DFT results

| crystal | symmetry | case | method | result | measured |
|---|---|---|---|---|---|
| TiRu5 | Cmmm | - | r²SCAN | volume 14.0 Å³/atom | - |
| VMoSe₄ | P6̄m2 | - | rVV10 | net moment 0.16 μB/atom | - |
| MgNi₂Ga | P4/mmm | - | SevenNet-l3i5 (machine-learned potential) | energy of formation -0.34 eV/atom | - |
| Zr₆Sn₂O | Fm3̄m | - | r2SCAN+rVV10 | computed band gap 0.00 eV | - |
| Ba₂MgIn₃ | Cm | (001) in-plane biaxial strain of -1.5% | r²SCAN | density of states within about 0.2 eV of the Fermi level 0.477 states/eV per atom; energy relative to the unstrained cell 3.362 meV/atom; mean in-plane stress, positive in tension -1.136 GPa | - |
| In₆AlP₅As₂ | R3m | - | HSE12 | computed band gap 1.43 eV | - |
| LiLa₂O₃H | Immm | - | r²SCAN | lowest optical phonon at the zone centre (negative if imaginary) 94.47 cm⁻¹ | - |
| dimercury difluoride | I4/mmm | - | rVV10 | volume 18.9 Å³/atom | volume 18.25 Å³/atom (diffraction) |